Calculated properties

DFT-HSE06 run on MgCd3O4 (space group P-43m), +1.5% uniaxial strain along [110], other dimensions held finished: calculated smallest direct gap = 1.793 eV, energy relative to the unstrained cell = 1.670 meV/atom, uniaxial stress, positive in tension = 2.358 GPa
DD-PBE0 run on NaInSe2 (space group P-3m1) finished: calculated smallest direct gap = 1.939 eV
DFT-HSE06 run on C4 Ge1 Hf1 Ti2 (space group P3m1, trigonal) finished: calculated smallest direct gap = 1.640 eV, hole mass (harmonic mean over directions) = 1.662 m_e
HSE06+D3(BJ) run on TiPtSSe3 (space group P3m1), on the lattice of ZrPtSSe3 finished: calculated smallest direct gap = 0.513 eV
DFT-r2SCAN run on Bi2O2Te (bismuth oxytelluride) (space group I4/mmm, tetragonal), +1% strain applied along the [001] axis (remark: doubtful: the gap is so narrow that the bands may be crossed or inverted) finished: calculated smallest direct gap = 1.439 eV
HISS run on SnSb4Se7 (space group P-3m1) finished: calculated smallest direct gap = 0.407 eV
BLYP run on ordered Cd0.75Zn0.25Se (space group P-4m2, tetragonal) finished: calculated smallest direct gap = 0.437 eV
SOGGA11-X run on ordered Ba0.5Ca0.5S (space group R-3m, rhombohedral) finished: calculated smallest direct gap = 5.433 eV
MS-PBEl run on In2O3 (indium oxide) (space group P6_3/mmc, hexagonal) finished: calculated smallest direct gap = 1.250 eV [expt.: In2O3 (cubic bixbyite, Ia-3): band gap = 2.7 eV (single crystal, photoemission)]
evGW@r2SCAN run on ordered PbZnS0.5Se1.5 (space group R3m, rhombohedral) finished: calculated smallest direct gap = 1.784 eV
DFT-HSE06 run on Be2 Mg1 P2 (space group P-3m1, trigonal) finished: calculated smallest direct gap = 3.540 eV
DFT-r2SCAN run on ordered In0.2Al0.8P0.6As0.4 (space group Imm2, orthorhombic), -2.4% biaxial strain parallel to (001) finished: calculated smallest direct gap = 1.975 eV
DFT-HSE06 run on rhombohedral double perovskite Ba2BiSbO6, at 2 GPa finished: calculated smallest direct gap = 4.028 eV
DD-r2SCANH run on Br6 Pb1 Rb1 Tl1 (space group P312, trigonal), +1.5% biaxial strain parallel to (11-20) finished: calculated smallest direct gap = 3.598 eV
DFT-HSE06 run on Cd1 In1 Sb1 Se1 (space group R3m, rhombohedral) finished: calculated smallest direct gap = 0.409 eV
DFT-r2SCAN run on In1 O1 Se2 Y1 (space group P4/nmm, tetragonal) finished: calculated smallest direct gap = 1.177 eV
DFT-r2SCAN run on HgPbSe2 (space group Cm), at 4 GPa finished: calculated smallest direct gap = 1.164 eV
HSE12 run on BaCaZnBi2 (space group Cmc21), +1.5% biaxial strain in the (001) plane, other dimensions held finished: calculated smallest direct gap = 0.574 eV
evGW@r2SCAN run on ordered Cs2S0.5Se0.5 (space group P4/mmm, tetragonal) finished: calculated smallest direct gap = 3.897 eV
DFT-r2SCAN run on magnesium aluminate spinel, -3% biaxial strain parallel to (110) finished: calculated smallest direct gap = 6.363 eV
optB88-vdW run on paraguanajuatite (bismuth selenide), +1.2% strain applied along the [11-20] axis finished: calculated smallest direct gap = 0.195 eV [expt.: unstrained Bi2Se3 (tetradymite type, R-3m): band gap = 0.28 eV]
DFT-HSE06 run on Ca1 Mo1 N2 (space group P6_3/mmc, hexagonal) finished: calculated smallest direct gap = 1.752 eV
DFT-PBEsol run on MgTiO3 (magnesium titanate) (space group C2/m, monoclinic), same cell size and shape as MgSiO3 finished: calculated smallest direct gap = 3.887 eV [expt.: unstrained MgTiO3 (geikielite, R-3): band gap = 3.7 eV]
DD-RSH-CAM run on NaScBi2O6 (space group R3) finished: calculated smallest direct gap = 2.299 eV
DD-RSH-CAM run on 2H-zinc sulfide, -1% biaxial strain parallel to (10-10) finished: calculated smallest direct gap = 4.060 eV [expt.: unstrained ZnS (2H, P63mc): band gap = 3.91 eV (2 K, gap at Gamma)]
WC run on Ag2 Cd1 Si1 Te4 (space group I-42m, tetragonal) finished: calculated smallest direct gap = 0.179 eV
DFT-PBEsol run on ordered AlP0.2As0.8 (space group Imm2, orthorhombic) finished: calculated smallest direct gap = 1.295 eV
DFT-HSE06 run on ScInSb2S6 (space group R3m), +1.5% biaxial strain in the (0001) plane finished: calculated smallest direct gap = 1.192 eV
DFT-HSE06 run on Li6YLuAs4 (space group C2/m), +2% biaxial strain in the (100) plane finished: calculated smallest direct gap = 0.658 eV, energy relative to the unstrained cell = 6.273 meV/atom, mean in-plane stress, positive in tension = 2.837 GPa
DFT-HSE06 run on Ga5As3Se3 (space group Pmm2), on the lattice of Ga5P3Se3 finished: calculated smallest direct gap = 1.695 eV [expt.: unstrained Ga2.5As1.5Se1.5 (alloy, sphalerite, F-43m): band gap = 1.6 eV (conductivity and Hall vs temperature)]
DFT-r2SCAN run on AgInTe2 (space group P-4m2) finished: calculated smallest direct gap = 0.233 eV [expt.: AgInTe2 (I-42d): smallest direct gap = 1.12 eV (300 K, absorption)]
DFT-HSE06 run on Au1 Cu1 Ge1 Se4 Zn1 (space group I-4, tetragonal) finished: calculated smallest direct gap = 0.708 eV, hole mass (harmonic mean over directions) = 0.190 m_e